First-principles data

crystal, space group, case, method, remark, result, experiment
AgNCO, Cmcm, under 2 GPa, HSE06+D3, doubtful: it relaxed to a cell whose proportions differ from the given one's by over 8%, V/N 14.3 Å³ per atom, -
Nb3Cu, Pm-3n, -, GGA-PBEsol, -, Poisson's ratio from the Hill-averaged bulk and shear moduli 0.326; v_L (polycrystal) 5.650 km/s; transverse acoustic velocity v_T in polycrystalline form 2.869 km/s; elastic Debye temperature θ_D 378.2 K, -
ordered InP0.4As0.6, I-4m2, -, r²SCAN, -, heat of formation -0.38 eV atom⁻¹, -
Cs2UO2Cl4, C2/m, -, r²SCAN, without LO-TO splitting, maximum zone-center phonon frequency (no LO-TO splitting) 910 cm-1, highest zone-centre phonon 922 cm⁻¹ (infrared spectroscopy)
ZrV2, P6/mmm, -, HSE12s, doubtful, ⟨v_F⟩ 3.221 10⁵ m/s, -
In3PAsSb, Pm, "ε = -3.6% along [100], all other strain components zero", WC, -, calculated E_g 0.00 eV, -
In5Te6, C2/m, -, MACE-MPA-0 (machine-learned potential), -, shear modulus (VRH average) 16.22 GPa; Young's modulus (Voigt–Reuss–Hill average) 41.03 GPa; Poisson's ratio from the Hill-averaged bulk and shear moduli 0.265; v_L (polycrystal) 2.826 km/s; transverse acoustic velocity v_T in polycrystalline form 1.598 km/s; elastic Debye temperature θ_D 166.9 K, -
ordered Hf0.25Ti0.75O2, Cm, -1% (100) biaxial strain, r²SCAN, -, calculated E_g 2.79 eV, -
MnAl, Pm-3m, -, r2SCAN-L, -, V/N 12.6 Å³ per atom, -
SnO2, Ama2, -, HSE06+BSE, -, optical transition energy (median) 6.080 eV, -
RhCu7, Fm-3m, +1% (001) biaxial strain, LDA, -, density of electronic states g(E) within roughly 0.2 eV on either side of the Fermi level 0.445 states/eV per atom; strain energy E_s 1.017 meV atom⁻¹; average in-plane stress (σ_xx + σ_yy)/2 (tensile > 0) 1.458 GPa, -
YbGaO3, Pnma, -, MACE-MPA-0 (machine-learned potential), -, V/N 11.3 Å³ per atom, -